Simulation summary

Compound  Space group  Case  experiment  Functional  Remark  Result
ordered Cs₀.₅Rb₀.₅Au  No. 15  -  -  r²SCAN  -  volume per atom 37.9 A^3/atom
NaMnFeO₄  No. 7  -  -  r2SCAN+U  -  enthalpy of formation -1.85 eV per atom
Na₃CoO₄  No. 121  -  -  r²SCAN  -  net spin moment 0.00 μB/atom
LiBiW₂O₈  No. 13  -  -  r2SCANh  -  theoretical bandgap 3.28 eV
LaCuP  No. 194  -  -  DFT-LDA  -  enthalpy of formation -1.06 eV per atom
BaTiFeAs₂  No. 156  -  -  r²SCAN  -  theoretical bandgap 0.00 eV
LiYTe₂  No. 122  -  -  HSEsol  -  theoretical direct band gap 3.09 eV; ρ 4.06 g/cm3; energy above the convex hull of competing phases 266 meV per atom
LiLaTi₂O₆  No. 155  -  -  HSE  -  net spin moment 0.00 μB/atom
MnAlO₃  No. 33  -  -  r²SCAN  -  enthalpy of formation -2.64 eV per atom
Rb₅Mn₆F₁₇  No. 71  -  -  r2SCAN+U  -  B_0 60 GPa
BiB₂O₃F₃  No. 1  -  -  HSE  -  enthalpy of formation -2.46 eV per atom
Bi₉O₈Cl₁₁  No. 2  non-spin-polarized  -  r2SCAN+rVV10  -  volume per atom 21.5 A^3/atom
CsFeZrF₇  No. 63  -  -  r2SCAN+U  the magnetic order is undecided  net spin moment 0.40 μB/atom
TaTc₃  No. 221  non-spin-polarized  -  r²SCAN  -  volume per atom 15.2 A^3/atom
ScOs2B3  Cmcm  -  -  r²SCAN  -  volume per atom 10.7 A^3/atom
Re₂CoRuOs₄  No. 38  -  -  r²SCAN  -  shear modulus of elasticity 234.3 GPa; elastic modulus 587 GPa
KCrF3  P3121  -  KCrF3 (C2/m): ordered moment 3.34 μB (for Cr, at 10 K, by neutron diffraction, on a polycrystal)  PBE+U  -  maximum local magnetic moment 3.10 μ_B; J_s 0.60 T; lowest energy among non-FM spin configurations, referenced to FM 15 meV per magnetic atom
K₂Cu₂HfSe₄  No. 12  -  -  r²SCAN  -  ρ 5.56 g/cm3; energy above the convex hull of competing phases 1 meV per atom; cohesive energy 4.03 eV per atom
ε-In₂S₃  -  -  In2S3 (I41/amd): cohesive energy 3.45 eV per atom (heats of formation)  the RPA on formation and cohesion (on PBEsol's orbitals)  -  RPA atomization energy per atom 3.24 eV per atom
CoMnS2  Pmn21  -  -  r²SCAN  -  ρ 3.79 g/cm3; energy above the convex hull of competing phases 8 meV per atom; cohesive energy 4.27 eV per atom
RbLaTc₂O₆  No. 51  -  -  r²SCAN  -  net spin moment 0.00 μB/atom
CuAuF₅  No. 2  -  -  GGA-PBE  -  maximum local magnetic moment 0.59 μ_B; J_s 0.00 T; lowest energy among non-FM spin configurations, referenced to FM -88 meV per magnetic atom
La2Os2I  P63/mmc  -  -  r2SCAN+rVV10  -  enthalpy of formation -0.67 eV per atom
TiNbAs  No. 139  -  -  r²SCAN  -  enthalpy of formation -0.72 eV per atom